Calculated properties

We ran DFT-r2SCAN on La₇IrPt₄ (Cm) and found that its volume is 29.5 Å³/atom.

We ran r2SCAN+U on Ca₂ScWO₆ (P2₁/c) and found that its volume is 12.1 Å³/atom.

When BaSr2Ag3 (P4/mmm) is calculated with DFT-r2SCAN, the volume is 31.0 Å³/atom.

When MgGa₃ (Pmm2) is calculated with DFT-r2SCAN, the volume is 18.3 Å³/atom.

When CsLiPuCl₅ (C2/c) is calculated with r2SCAN+rVV10, the volume is 32.0 Å³/atom.

We ran r2SCAN+rVV10 on CaLa₂In₃Te₆ (C2/m) and found that its volume is 34.5 Å³/atom.

We ran DFT-r2SCAN on Y₂FePtC (P4/mmm) and found that its volume is 17.9 Å³/atom.

We ran r2SCAN+rVV10 on RbAgS (P63/mmc) and found that its volume is 26.3 Å³/atom.

We ran DFT-r2SCAN on Na₃LiZnTeO₆ (C2) and found that its volume is 10.9 Å³/atom.

When Rb₃Bi₂InS₆ (C2/m) is calculated with r2SCAN+rVV10, the volume is 27.3 Å³/atom.

We ran DFT-r2SCAN on Ag₂HgOCl₂ (Cmc2₁) and found that its volume is 22.4 Å³/atom.

When Sn₃Te₂S₂ (C2/m) is calculated with r2SCAN+rVV10, the volume is 28.7 Å³/atom.

We ran DFT-r2SCAN on Ti6RhC4 (Cmcm) and found that its volume is 11.9 Å³/atom.

When Ba₃Pd₃Ga₈ (Immm) is calculated with DFT-r2SCAN, the volume is 22.6 Å³/atom.

When Ca₂ZnF₆ (P2₁/c) is calculated with DFT-r2SCAN, the volume is 13.7 Å³/atom.

We ran DFT-r2SCAN on CuAl₆Si₂ (P-62m) and found that its volume is 15.5 Å³/atom.

We ran DFT-r2SCAN on Ca₃Rh₂Ge₇ (Cmmm) and found that its volume is 19.9 Å³/atom.

When C₂H₆S₂ (P2₁/c) is calculated with r2SCAN+rVV10, the volume is 11.1 Å³/atom.

We ran r2SCAN+rVV10 on Rb3Pb2CeSe6 (C2/m) and found that its volume is 32.1 Å³/atom.

When AgCuSbTe₃ (P2₁/m) is calculated with r2SCAN+rVV10, the volume is 26.7 Å³/atom.

We ran DFT-r2SCAN on inverse Heusler Mn2RhGa (F-43m) and found that its volume is 13.9 Å³/atom.

When Nd(HCO2)3 (R3m) is calculated with DFT-r2SCAN, the volume is 10.2 Å³/atom. When Nd(HCO2)3 (R3m) is measured, the volume is 10.12 Å³/atom (296 K, diffraction).

We ran r2SCAN+rVV10 on Fr₂SCl₆ (Fm-3m) and found that its volume is 30.3 Å³/atom.

We ran DFT-r2SCAN on La₂Pd₄Au₂Ge (I4/mmm) and found that its volume is 20.3 Å³/atom.